| Compound | Symmetry | System | Method | Remark | Result | experiment |
|---|---|---|---|---|---|---|
| Cs₃In₂I₅ | C2/m, No. 12 | - | MS0 | - | theoretical bandgap 2.8 eV | - |
| L12 TiPt₃ | - | - | DFT (PBEsol) | - | heat of formation -0.9 eV per atom | - |
| HgBeZnTe3 | P3m1 | - | DFT (PBEsol) | - | θD from the mean sound velocity 202.1 K | - |
| Ag₄Al₃ | Immm, No. 71 | +2% biaxial strain in the (001) plane | vdW-DF-cx | - | density of states within about 0.2 eV of the Fermi energy 0.286 states/eV per atom | - |
| hexagonal diamond Si | - | - | PBE0-1/3+SOC | - | cell volume per atom 20 Å³ per atom | Si (Fd-3m): volume 20.02 Å³/atom (298 K, diffraction) |
| La3O4I | P4/mmm | - | SG4 | - | stiffness matrix element C33 64.80 GPa; stiffness matrix element C44 15.08 GPa; ν (Hill average) 0.275; speed of sound (longitudinal, polycrystalline) 3.950 km/s; polycrystalline transverse sound velocity 2.201 km/s; θD from the mean sound velocity 268.0 K | - |
| C3Si | Pmma | - | DFT (PBEsol) | - | theoretical bandgap 0.2 eV | - |
| Sc₃Zr | P4/mmm, No. 123 | - | r2SCAN meta-GGA | - | cell volume per atom 24 Å³ per atom | - |
| GaAsO₄ | I-4, No. 82 | on the lattice of AlAsO4 | HSE06 hybrid DFT | - | theoretical minimum vertical band gap 5.913 eV | - |
| RbNa₂NbO₄ | I-42m, No. 121 | - | DFT-LDA | - | electron effective mass 0.65 m₀ | - |
| ordered GaAs₀.₈Sb₀.₂ | I-4, No. 82 | - | PET-OMat-S (machine-learned potential) | - | compression modulus 55 GPa | - |
| HfTaZn | Ima2, No. 46 | - | HSE06 hybrid DFT | - | density of states within about 0.2 eV of the Fermi energy 0.616 states/eV per atom | - |
| BiCrF₆ | R-3, No. 148 | - | HSE06 hybrid DFT | doubtful: it relaxed to a cell whose proportions differ from the given one's by over 8% | magnetization M 0.4 μ_B/atom | - |
| Ba₃CaTa₂O₉ | P-3m1, No. 164 | +1.5% shear strain between [1-100] and [11-20] | r2SCAN meta-GGA | - | strain energy 0.863 meV/atom; shear stress 1.253 GPa | - |
| ZrGe | Cmcm | - | HSE06 hybrid DFT | without LO-TO splitting | highest-frequency Γ mode without LO–TO splitting 257 cm-1 | - |
| Sb₆GaP₄As₃ | R3m, No. 160 | on the lattice of In6GaP4As3 | r2SCAN meta-GGA | - | theoretical bandgap 0.0 eV | - |
| rock-salt GaN | Fm-3m | - | TM | - | cell volume per atom 9 Å³ per atom | GaN (P63mc): volume 11.52 Å³/atom (diffraction) |
| B2 YAg | - | - | DFT-LDA | - | cell volume per atom 22 Å³ per atom | volume 23.70 Å³/atom (diffraction) |
| Sc₃CoRuNi | I4/mmm, No. 139 | - | HSE06 hybrid DFT | - | theoretical bandgap 0.0 eV | - |
| GaSb₄P₂As₃ | I-4m2, No. 119 | - | DFT (PBEsol) | - | lowest zone-center optical phonon frequency (negative if imaginary) -34.10 cm-1 | - |
| CrB-type TaB | - | +1.5% uniaxial strain along [001], other dimensions held | r2SCAN meta-GGA | - | lowest zone-center optical phonon frequency (negative if imaginary) 166.8 cm-1 | - |
| CdSn4S5 | R-3m | - | DFT (PBEsol) | doubtful: differences from other cells or methods may come from unequal k-meshes, smearings or other settings; without LO-TO splitting | highest-frequency Γ mode without LO–TO splitting 233 cm-1 | - |
| Hf3C | Immm | - | HSE06 hybrid DFT | - | cell volume per atom 18 Å³ per atom | - |
| HfPd₃ | Pm-3m, No. 221 | - | r2SCAN meta-GGA | - | cell volume per atom 16 Å³ per atom | HfPd3 (P63/mmc): volume 15.57 Å³/atom (diffraction) |
| ordered Cd₀.₂₅Zn₀.₇₅S₀.₅Se₀.₅ | P3m1, No. 156 | - | r2SCAN meta-GGA | - | a-axis lattice constant 3.986 angstrom; unit-cell edge length c 13.11 angstrom; ρ 4.884 g cm⁻³; mean distance to the closest neighbouring atom 2.395 angstrom | - |
| NaSrP | F-43m, No. 216 | - | DFT (PBEsol) | - | G_VRH 19.35 GPa; E_VRH 49.00 GPa; stiffness matrix element C11 68.91 GPa; stiffness matrix element C12 17.92 GPa; stiffness matrix element C44 16.07 GPa | - |
| A15 V₃Ga | Pm-3n, No. 223 | +5.4% shear strain between [110] and [001] | r2SCAN meta-GGA | - | mean distance to the closest neighbouring atom 2.445 angstrom; shortest V–neighbor distance in the first coordination shell 2.374 angstrom; longest V–X distance (X = first-shell neighbor) 3.066 angstrom | - |
| SiSe₂ | Ibam, No. 72 | at 6 GPa | SCAN+rVV10 | - | cell volume per atom 23 Å³ per atom | - |
| beta-Be₃N₂ | - | - | DFT (PBEsol) | without LO-TO splitting | highest-frequency Γ mode without LO–TO splitting 1108 cm-1 | - |
| SrHgSi | P63/mmc | - | PET-OMat-S (machine-learned potential) | - | heat of formation -0.4 eV per atom | - |
| GaAl3N2P2 | P3m1 | +1.5% biaxial strain in the (0001) plane | r2SCAN meta-GGA | without LO-TO splitting | highest-frequency Γ mode without LO–TO splitting 713 cm-1 | - |
| Cs3RbK2Au3Cl3 | Cm | - | HSE06 hybrid DFT | doubtful: it includes the strain energy of another functional's geometry | CsRbAuCl–CsKAuCl mixing energy (R3m endmembers as reference) 0.950 meV/atom | - |